| Compound | Space group | System | Method | Remark | Result | experiment |
|---|---|---|---|---|---|---|
| rock-salt ScS | - | - | PET-OMAD-S (machine-learned potential) | - | ΔE$_f$ -2.0 eV per atom | formation enthalpy -413 kJ/mol (powder, 298 K, mass-loss Knudsen effusion) |
| gold bromide AuBr | - | two-dimensional structure | HSE06@PBE | - | computed widest band gap in the vicinity of the Fermi level 2.869 eV; computed energy separation between the highest filled and lowest empty states 2.869 eV | - |
| FeNiB | Ima2 | neutral Ni-on-Fe antisite, 24-atom cell, from the pure elements | MACE-MPA-0 (machine-learned potential) | - | formation energy E$_f$ 0.0 eV | - |
| Pb$_2$SSe | C2/m, No. 12 | (010) slab, 4.2 Å film | LDA | - | mean nearest-neighbour distance 2.715 Å; slab thickness d between the centres of the outermost atoms 2.360 Å; shortest interatomic distance 2.670 Å | - |
| hafnium molybdenum nitride HfMoN$_2$ | P-6m2, No. 187 | - | SevenNet-l3i5 (machine-learned potential) | - | Hill-averaged shear modulus G$_H$ 106.4 GPa; Young's modulus (Voigt–Reuss–Hill average) 291.7 GPa; C$_{11}$ 487.3 GPa; C$_{12}$ 302.0 GPa; C$_{13}$ 315.5 GPa; C$_{33}$ 550.2 GPa | - |
| titanium iridium silicide Ti$_3$IrSi$_4$ | Pm, No. 6 | - | LDA | - | density of electronic states g(E) within roughly 0.4 eV on either side of the Fermi level 0.551 states/eV per atom; Hill-averaged shear modulus G$_H$ 83.03 GPa; Young's modulus (Voigt–Reuss–Hill average) 215.6 GPa; VRH Poisson's ratio 0.298 | - |
| Mn-Au compound MnAu$_2$ | I4/mmm, No. 139 | neutral Au vacancy, 27-atom cell, Mn-rich | vdW-DF-cx | doubtful: it includes the strain energy of another functional's geometry | formation energy E$_f$ 2.1 eV | - |
| graphite (C) | P63/mmc | neutral C interstitial, 48-atom cell | HSE06 | doubtful | net spin magnetization integrated over the cell 0.500 μB; maximum local spin moment 0.074 μB | - |
| FeCu4Al5 | P4/mmm | Co substituting for Fe, 1 in 4 | PBE | doubtful: it includes the strain energy of another functional's geometry | energy of substitution -0.3 eV | - |
| titanium tungsten aluminum carbide TiW$_3$Al$_2$C$_2$ | P3m1, No. 156 | vanadium substitutional on W (site 2 of 3), 1 in 12 | PBEsol | - | density of electronic states g(E) within roughly 0.4 eV on either side of the Fermi level 0.455 states/eV per atom | - |
| CoCuAl | F-43m | (110) surface, 7.7 Å film | PBEsol | - | surface energy γ 0.8 J m⁻² | - |
| GeSi$_3$C$_4$ | Cm, No. 8 | - | PET-OMat-S (machine-learned potential) | - | average volume per atom 11 A^3/atom | - |